{"compound": "antifluorite Li2O", "system": "bismuth at the lithium position, 1 in 32", "method": "DFT-HSE06", "calculated widest gap near the Fermi level [eV]": 2.448, "calculated gap between filled and empty levels [eV]": 2.448, "experiment": "undoped Li2O (Fm-3m): band gap = 8.0 eV"}
{"compound": "Na2BaMgP2O8", "space_group": "No. 147", "method": "N12-SX", "calculated widest gap near the Fermi level [eV]": 7.459, "calculated gap between filled and empty levels [eV]": 7.459}
{"compound": "Ga4Al2BP7", "space_group": "R3m", "system": "Ge substituting for Al (site 2 of 2), 1 in 6", "method": "DFT-HSE06", "calculated widest gap near the Fermi level [eV]": 1.298, "calculated gap between filled and empty levels [eV]": 0.000, "largest spin moment on one atom [μB]": 0.056}
{"compound": "Hg2Zn5Te7", "space_group": "No. 119", "system": "aluminum at the zinc position (site 1 of 3), 1 in 10", "method": "DFT-r2SCAN", "calculated widest gap near the Fermi level [eV]": 0.512, "calculated gap between filled and empty levels [eV]": 0.000}
{"compound": "YNbO4", "space_group": "No. 13", "method": "DFT-HSE06", "calculated widest gap near the Fermi level [eV]": 4.977, "calculated gap between filled and empty levels [eV]": 4.977, "experiment": "YNbO4 (C2/c): optical gap = 4.4 eV (luminescence excitation spectrum)"}
{"compound": "MgCd2S3", "space_group": "P3m1", "method": "MS2", "calculated widest gap near the Fermi level [eV]": 1.865, "calculated gap between filled and empty levels [eV]": 1.865}
{"compound": "Sc2VO5", "space_group": "No. 82", "system": "niobium at the vanadium position (4-fold site), 1 in 5", "method": "PBE0", "remark": "doubtful", "calculated widest gap near the Fermi level [eV]": 1.933}
{"compound": "Na2In2SiS6", "space_group": "No. 9", "method": "DFT-HSE06", "calculated widest gap near the Fermi level [eV]": 3.485, "calculated gap between filled and empty levels [eV]": 3.485, "experiment": "band gap = 3.27 eV (monoclinic)"}